Calculated properties

Q: What does optB86b-vdW give for blue vitriol (CuSO$_4$·5H$_2$O)?
A: The Cu spin moment is 0.69 μ_B.

When CsTmCdTe3 (Cmcm) is measured, a = 4.457, b = 16.824, c = 11.696 Å (293 K, diffraction, on the paper's own axes).
Task: estimate the SCAN result for CsTmCdTe3 in Cmcm.
Answer: a-axis length 4.467 Å, b 17.069 Å and c-axis length 11.710 Å

In experiments on KCl (Fm-3m), the zone-centre LO phonon is 214 cm⁻¹ (infrared reflectivity oscillator fit).
Task: estimate the DFT-PBEsol result for rock-salt KCl.
Answer: maximum Gamma-point phonon wavenumber with the LO-TO correction 205 cm^-1 and LO(Γ) frequency 205 cm^-1

Task: estimate the revTPSS result for Yb$_2$Ti$_2$O$_7$ in Fd-3m.
Answer: calculated minimum direct band gap 0.06 eV

In experiments on TaN (P6/mmm), the volume is 11.31 Å³/atom (diffraction).
Task: estimate the PBE0 result for rock-salt TaN.
Answer: volume per atom 10.5 Å3/atom

Q: What does LAK give for Cr$_2$SiO$_4$ in Fddd (remark: in its own antiferromagnetic order)?
A: The net spin moment is 0.00 μ_B/atom.

In experiments on ZrV2 (Fd-3m), the volume is 17.15 Å³/atom (diffraction).
Q: What does optB88-vdW give for C15 ZrV$_2$?
A: The volume per atom is 16.4 Å3/atom.

Measurements on MgH2 (P42/mnm) find a volume of 10.27 Å³/atom (diffraction).
Task: estimate the vdW-DF2 result for rutile-type MgH$_2$.
Answer: volume per atom 10.3 Å3/atom

Task: estimate the HSE06+D3 result for K$_2$Sn$_2$S$_5$ in C2/c.
Answer: formation enthalpy -0.93 eV atom⁻¹

Task: estimate the DFT-r2SCAN result for Fe3P in I-4.
Answer: orientation-averaged shear modulus G 73.5 GPa, E (polycrystalline average) 194 GPa, Poisson coefficient ν in the isotropic approximation 0.319, stiffness matrix element C11 245 GPa, stiffness matrix element C12 175 GPa and stiffness matrix element C13 120 GPa

Experimentally, LaTe (Fm-3m) has a = 6.41 Å (rock-salt).
Q: What does r2SCANh give for rock-salt LaTe in Fm-3m?
A: The a-axis length is 6.482 Å.

Q: What does r2SCAN0 give for orthorhombic BeSiN$_2$?
A: The formation enthalpy is -1.45 eV atom⁻¹.

Q: What does optB88-vdW give for Li$_2$ZnGe in F-43m?
A: The formation enthalpy is -0.36 eV atom⁻¹.

When HgGa2S4 (I-4) is measured, the band gap is 2.84 eV (300 K, same data interpreted as direct gap, unpolarized, optical measurements).
Q: What does an optimally tuned hybrid with spin-orbit coupling give for defect chalcopyrite HgGa2S4 in I-4 (on the r2SCAN structure)?
A: The calculated electronic band gap is 2.98 eV.

Q: What does DFT-r2SCAN give for B2 ZrRu?
A: The binding energy per atom relative to free atoms is 6.70 eV atom⁻¹.

Q: What does revPBE+D3 give for HoPO4 in I41/amd (remark: the highest polar mode's)?
A: The transverse optical phonon frequency at the Γ point is 1030 cm^-1.

As measured, Sn (diamond cubic (alpha-Sn), Fd-3m) has a highest zone-centre phonon of 198 cm⁻¹ (film, 300 K, Raman spectroscopy).
Task: estimate the vdW-DF2 result for α-Sn (remark: without LO-TO splitting).
Answer: maximum zone-center phonon frequency (no LO-TO splitting) 153 cm^-1

Experiment gives NaIn(TeO3)2 (Pbca) a volume of 14.96 Å³/atom (298 K, diffraction).
Q: What does optB88-vdW give for NaIn(TeO$_3$)$_2$ in Pbca?
A: The volume per atom is 15.2 Å3/atom.

In experiments on LiH (Fm-3m), the zone-centre TO phonon is 590 cm⁻¹ (NaCl type, infrared reflectivity oscillator fit).
Q: What does DFT-PBEsol give for rock-salt LiH?
A: The transverse optical phonon frequency at the Γ point is 621 cm^-1.

Experimentally, LaNbO4 (C2/c) has a volume of 13.85 Å³/atom (diffraction).
Q: What does DFT-HSE06 give for fergusonite LaNbO$_4$?
A: The volume per atom is 14.1 Å3/atom.

Task: estimate the G₀W₀@r2SCAN, plus r2SCAN's shift by spin-orbit coupling result for K$_2$PdSe$_{10}$ in Pbam (geometry optimized at the r²SCAN+rVV10 level).
Answer: calculated electronic band gap 1.77 eV

Q: What does rVV10 give for Rh2Si in Pnma?
A: The net spin moment is 0.00 μ_B/atom.

Measurements on As2O3 (P21/c) find a formation enthalpy of -1.36 eV/atom (monoclinic, 298 K).
Q: What does PET-OMATPES (a learned potential that was trained on r2SCAN), at its own relaxed structure and not DFT's give for claudetite (As$_2$O$_3$) in P2$_1$/c?
A: The formation enthalpy is -1.25 eV atom⁻¹.

In experiments on CrPt3 (Pm-3m), the volume is 14.52 Å³/atom (diffraction).
Q: What does BLYP give for L12 CrPt$_3$?
A: The volume per atom is 15.9 Å3/atom.